Q: What does DFT (r2SCAN) give for MgCd₂Be₂Te₅ (space group I4̄m2) (+3.38% shear strain between [001] and [110]) (remark: without LO-TO splitting)?
A: The highest zone-center phonon frequency is 458 cm-1.

Q: What does PET-OMat-S (machine-learned potential) give for Cu₂CdSnS₂Te₂ (space group Fmm2) (at 1 GPa) (remark: without LO-TO splitting)?
A: The highest zone-center phonon frequency is 280 cm-1.

Task: estimate the DFT (PBEsol) result for Ca₂MgN₂ (space group C2/m) (+1% biaxial strain in the (001) plane) (remark: without LO-TO splitting).
Answer: highest zone-center phonon frequency 557 cm-1

Q: What does DFT (LDA) give for AuAgCl₆ (space group R3̄) (-1.5% biaxial strain in the (0001) plane) (remark: without LO-TO splitting)?
A: The highest zone-center phonon frequency is 308 cm-1.

Task: estimate the DFT (PBEsol) result for SrMg₂InAl (space group I4mm) (remark: without LO-TO splitting).
Answer: highest zone-center phonon frequency 275 cm-1

Task: estimate the DFT (PBEsol) result for SrZnCdF6 (space group P312) (-1% biaxial strain in the (0001) plane) (remark: without LO-TO splitting).
Answer: highest zone-center phonon frequency 425 cm-1

Task: estimate the DFT (PBEsol) result for CsNa2P (space group R-3m) (remark: without LO-TO splitting).
Answer: highest zone-center phonon frequency 220 cm-1

Task: estimate the DFT (r2SCAN) result for Sr₄Ti₃O₁₀ (space group I4/mmm) (remark: without LO-TO splitting).
Answer: highest zone-center phonon frequency 737 cm-1

Task: estimate the r²SCAN+D3(BJ) result for tetradymite-type Sb₂SeTe₂ (+4.5% shear strain between [1-100] and [0001]) (remark: without LO-TO splitting).
Answer: highest zone-center phonon frequency 185 cm-1
When unstrained Sb2SeTe2 (rhombohedral tetradymite-type, R-3m) is measured, the highest zone-centre phonon is 168 cm⁻¹ (300 K, polarised micro-Raman).

Task: estimate the Stillinger-Weber (force field) result for ordered Cd₀.₂₅Hg₀.₂₅Zn₀.₅Se (space group P4̄2m) (+4.5% shear strain between [110] and [001]) (remark: without LO-TO splitting).
Answer: highest zone-center phonon frequency 313 cm-1

Task: estimate the r²SCAN+rVV10 result for GeSb2Te4 (space group R3m) (remark: without LO-TO splitting).
Answer: highest zone-center phonon frequency 186 cm-1
Experiment gives GeSb2Te4 (alloy, R-3m) a highest zone-centre phonon of 172.5 cm⁻¹ (film, Raman scattering at 633 nm).

Task: estimate the SevenNet-l3i5 (machine-learned potential) result for Cs3H2F (space group Immm) (remark: without LO-TO splitting).
Answer: highest zone-center phonon frequency 549 cm-1

Task: estimate the DFT (PBEsol) result for NiPt5Fe2 (space group I4/mmm) (-3.6% biaxial strain in the (001) plane, other dimensions held) (remark: without LO-TO splitting).
Answer: highest zone-center phonon frequency 273 cm-1

Task: estimate the PET-OMat-S (machine-learned potential) result for Lu₄N₂S₂Se (space group C2/m) (remark: without LO-TO splitting).
Answer: highest zone-center phonon frequency 675 cm-1

Task: estimate the DFT (PBEsol) result for Ag₂CuSbTe₄ (space group I4̄2m) (remark: without LO-TO splitting).
Answer: highest zone-center phonon frequency 180 cm-1

Task: estimate the r²SCAN+D3(BJ) result for monobromosilane (space group Pmn2₁) (remark: without LO-TO splitting).
Answer: highest zone-center phonon frequency 2276 cm-1

Task: estimate the DFT (LDA) result for AlGe₂Sb (space group I4̄2d) (+1.6% biaxial strain in the (001) plane) (remark: without LO-TO splitting).
Answer: highest zone-center phonon frequency 359 cm-1

Q: What does SevenNet-0 (machine-learned potential) give for K₂PtO₂ (space group Cmc2₁) (remark: without LO-TO splitting)?
A: The highest zone-center phonon frequency is 460 cm-1.

Task: estimate the DFT (PBEsol) result for LaNiCuGa (space group R3m) (remark: without LO-TO splitting).
Answer: highest zone-center phonon frequency 237 cm-1

Q: What does SevenNet-0 (machine-learned potential) give for ScZrP2 (space group P4/mmm) (remark: without LO-TO splitting)?
A: The highest zone-center phonon frequency is 310 cm-1.

Task: estimate the DFT (PBEsol) result for TlLiCu2Br4 (space group I222) (remark: without LO-TO splitting).
Answer: highest zone-center phonon frequency 303 cm-1

Q: What does DFT (r2SCAN) give for BaSr5SSe3Te2 (space group Cm) (remark: without LO-TO splitting)?
A: The highest zone-center phonon frequency is 193 cm-1.

Q: What does SevenNet-l3i5 (machine-learned potential) give for Cd₃Zn₄Te₇ (space group R3m) (remark: without LO-TO splitting)?
A: The highest zone-center phonon frequency is 172 cm-1.

Q: What does DFT (r2SCAN) give for Mg₃BiI₃ (space group Pm) (remark: without LO-TO splitting)?
A: The highest zone-center phonon frequency is 289 cm-1.

Task: estimate the GFN1-xTB (tight binding) result for ordered GaP₀.₅As₀.₂₅Sb₀.₂₅ (space group P3m1) (-1% uniaxial strain along [1-100]) (remark: without LO-TO splitting).
Answer: highest zone-center phonon frequency 334 cm-1

Q: What does PET-MAD-S 1.6 (machine-learned potential) give for Li₂RaGeSe₄ (space group I4̄2m) (-0.8% biaxial strain in the (001) plane) (remark: without LO-TO splitting)?
A: The highest zone-center phonon frequency is 284 cm-1.

Task: estimate the DFT (PBEsol) result for SnPbGe₂Si₈ (space group P1) (+1.2% biaxial strain in the (010) plane) (remark: without LO-TO splitting).
Answer: highest zone-center phonon frequency 484 cm-1

Task: estimate the MACE-MPA-0 (machine-learned potential) result for TaVCo₂Sb₂ (space group P4̄m2) (remark: without LO-TO splitting).
Answer: highest zone-center phonon frequency 227 cm-1

Q: What does DFT (r2SCAN) give for cadmium metatantalate (space group C2/m) (remark: without LO-TO splitting)?
A: The highest zone-center phonon frequency is 854 cm-1.

Q: What does WC give for B2 AuMg (space group Pm3̄m) (remark: without LO-TO splitting)?
A: The highest zone-center phonon frequency is 215 cm-1.

Q: What does EAM (force field) give for ZrTa₂W (space group P4/mmm) (remark: without LO-TO splitting)?
A: The highest zone-center phonon frequency is 192 cm-1.

Q: What does DFT (PBEsol) give for ordered ZnS₀.₅Te₀.₅ (space group P3m1) (remark: without LO-TO splitting)?
A: The highest zone-center phonon frequency is 298 cm-1.